DFT results

CoNaO2 (space group Pna21) / r2SCAN+U / largest site-resolved magnetic moment: 2.75 μB / Js: 0.00 T / energy of the lowest non-ferromagnetic order relative to the ferromagnetic state: -187 meV per magnetic atom
MoO5V (space group P4/n), bands: r2scan / DFT (r2SCAN) / frontier d-band width: 0.84 eV / dominant hopping parameter t for the frontier d bands: 0.100 eV / dimensionality of the strong-hopping network: 2 / frontier d-level spread: 0.00 eV
F6MgRa2 (space group I4/mmm) / r2SCAN0 / magnetic moment: 0.00 μB/atom
FeMn2Zn (space group I-4m2) / DFT (r2SCAN) / heat of formation: 0.00 eV/atom
Ni2O4Zn (space group Imma) / r2SCAN+U / maximum altermagnetic spin splitting: 0.49 eV / avg. altermagnetic splitting ΔE_avg: 0.033 eV / altermagnetic (AM) stabilisation energy ΔE = min(E_non-AM) − min(EAM): 24.9 meV per magnetic atom
AuCrO2 (space group R-3m) / DFT (PBEsol) / atomic volume: 11.6 Å^3/atom
B4LiSe3 (space group R-3) / DFT (r2SCAN) / atomic volume: 16.6 Å^3/atom
CuLi2O12Re3 (space group I422) / DFT (r2SCAN) / density: 2.18 g/cm3 / energy relative to competing phases: 35 meV per atom / E_coh: 5.32 eV/atom
Be2Ir2U (space group I4/mmm), ion: Cu, by: interstitial / the learned potential PET-OMat (on structures that it relaxed and DFT didn't) / migration energy of interstitial copper from a machine-learned potential: 0.47 eV
rock salt CeN / DFT (r2SCAN) (remark: the magnetic order is undecided) / largest site-resolved magnetic moment: 0.60 μB / Js: 0.25 T / unsigned degree of spin polarisation at EF: 66 % / energy of the lowest non-ferromagnetic order relative to the ferromagnetic state: 3 meV per magnetic atom
Be4ClMnN4 (space group I-4) / r2SCAN+rVV10 / density: 3.36 g/cm3 / E_coh: 4.90 eV/atom
Rh3Si2Sr (space group P6/mmm) / DFT (r2SCAN) / calculated E_gap: 0.00 eV
Fe3GaIr4 (space group P-3m1) / DFT (r2SCAN) / heat of formation: -0.26 eV/atom
La3Ru (space group Pnma) / DFT (PBE) / magnetic moment: 0.00 μB/atom
Heusler GaNi2Ti (space group Fm-3m) / DFT (PBE) / atomic volume: 12.8 Å^3/atom; vs experiment: volume 12.71 Å³/atom (diffraction)
BiCrF8 (space group C2/c) / r2SCAN+U / heat of formation: -2.36 eV/atom